HSE06 hybrid DFT gives Mo3S4 [R-3, #148] (-0.75% strain applied along the [1-100] axis) a theoretical band gap of 0.00 eV. Measurements on unstrained Mo3S4 (Mo6PbS8 type, R-3) find a band gap of 0 eV (a metal, no gap). PET-MAD-S 1.6 (machine-learned potential) gives AlRh7 [Fm-3m, #225] a bulk modulus of 237 GPa. DFT (PBEsol) gives Cr2Cu2Sr2TeS5 [Pm, #6] a volume of 19.7 Å³/atom. r2SCAN meta-GGA gives alpha-MnSO4 (under +4.5% shear between [010] and [100]) a hole mass (harmonic mean over directions) of 1.307 m_e, a largest spin moment on one atom of 4.599 μB, an energy relative to the unstrained cell of 2.343 meV/atom and a shear stress of 1.411 GPa. In the lab, unstrained MnSO4 (Cmcm) shows an ordered moment of 4.8 μB (for Mn, 4.2 K, neutron powder diffraction). HSE06 hybrid DFT predicts that Sc4SrBaO8 [P-31m, #162] (fixed BaSrAl4O8 cell) has a theoretical band gap of 6.18 eV. MACE-MPA-0 (machine-learned potential) gives WSi4C5 [R3m, #160] an elastic constant C44 of 110.9 GPa, a Poisson's ratio (Hill average) of 0.241, a longitudinal speed of sound in a polycrystal of 8.396 km/s, a transverse speed of sound in a polycrystal of 4.906 km/s and an elastic Debye temperature of 730.1 K. HSE06 hybrid DFT gives Zr2Ti2S7Se [Cm] a theoretical band gap of 0.65 eV. DFT (PBEsol) predicts that Na2SrSe2 [P-3m1] has a mean electron mass of 0.22 m_e. PET-OMat-S (machine-learned potential) gives RhCu4Al7 [Cmm2] (at 16 GPa) a volume of 12.9 Å³/atom. DFT-LDA gives TlBa2PCl2 [P-6m2, #187] (+3% (0001) biaxial strain) a mean electron mass of 0.28 m_e. BLYP predicts that V4Zr4SiGe3 [Pm, #6] has a density of states within about 0.4 eV of the Fermi level of 0.714 states/eV per atom. HSE06 hybrid DFT predicts that CdPb4S4Te [I4/m, #87] has a theoretical band gap of 1.23 eV. HSE06 hybrid DFT predicts that PuIn2 [P6/mmm] (remark: not the ground state; doubtful: it relaxed to a cell whose proportions differ from the given one's by over 8%) has a theoretical band gap of 0.00 eV. PET-OMat-S (machine-learned potential) predicts that NbZr3CN3 [Amm2, #38] has a shear modulus (Hill average) of 142.3 GPa, a Young's modulus (Hill average) of 356.6 GPa, a Poisson's ratio (Hill average) of 0.253, a longitudinal speed of sound in a polycrystal of 7.709 km/s, a transverse speed of sound in a polycrystal of 4.432 km/s and an elastic Debye temperature of 639.2 K. HSE06 hybrid DFT predicts that IrCuMo4WTa [Pmm2, #25] (+1% (010) biaxial strain) has an energy relative to the unstrained cell of 4.992 meV/atom and a mean in-plane stress, positive in tension of 5.395 GPa. HISS predicts that CuFeBi [P4/nmm] (-0.8% uniaxial strain along [001]) has a net moment of 0.91 μB/atom. MACE-MPA-0 (machine-learned potential) gives TiCrP [P-62m] an energy of formation of -0.96 eV/atom. EAM (force field) gives MoW5Ta [Fmm2, #42] a volume of 16.1 Å³/atom. MEAM (force field) gives Ni2Mn [C2/m, #12] ([010] axis strained by +2.25%, remaining dimensions unchanged) an energy relative to the unstrained cell of 4.791 meV/atom and a uniaxial stress, positive in tension of 5.743 GPa. r2SCAN meta-GGA predicts that Ru [Fm-3m] (+0.5% biaxial strain in the (111) plane) has a lattice constant a of 3.795 Å, a density of 12.29 g/cm³, a mean distance to the nearest neighbour of 2.677 Å, a shortest distance from Ru to its first shell of neighbours of 2.677 Å, a longest distance from Ru to its first shell of neighbours of 2.690 Å and a strain normal to the (111) plane of -0.262 %. In experiments on unstrained Ru (hcp, P63/mmc), the density is 12.3 g/cm³ (293 K). HSE06+D3 predicts that HfSe3 [Cmcm] (-0.5% biaxial strain in the (010) plane) has a theoretical band gap of 0.85 eV. When unstrained HfSe3 (P21/m) is measured, the band gap is 1.02 eV. DFT (PBEsol) predicts that ThNF [R-3m, #166] has a bulk modulus of 147 GPa. EAM (force field) predicts that CoAgNi6 [P2/m] has a volume of 11.9 Å³/atom. r2SCAN meta-GGA predicts that RbLiRhF6 [P312] has a net moment of 0.11 μB/atom. r2SCAN meta-GGA predicts that BiNiLi4O6 [C2/c, #15] has a largest spin moment on one atom of 0.890 μB. HISS gives V3Se [I-42m, #121] (+1.5% strain applied along the [001] axis) a theoretical band gap of 0.00 eV. DFT (PBEsol) gives Bi4SSe5 [C2/m, #12] a volume of 29.4 Å³/atom. DFT (PBEsol) predicts that TiGeSe [P4/nmm, #129] (+0.5% strain applied along the [100] axis) has a volume of 16.6 Å³/atom. PBEsol+DMFT gives W6NiGa [Pm-3] a theoretical band gap of 0.00 eV. DFT (PBEsol) gives Si2CN4 [Aea2, #41] (-0.5% strain applied along the [010] axis) an energy relative to the unstrained cell of 0.352 meV/atom and a uniaxial stress, positive in tension of -1.699 GPa. r2SCAN meta-GGA predicts that Cu2O [Imma, #74] (+0.5% (010) biaxial strain) has a longest distance from O to its first shell of neighbours of 1.867 Å and a strain normal to the (010) plane of -0.129 %. mBEEF predicts that CrSrF6 [R-3m, #166] has a largest spin moment on one atom of 2.066 μB.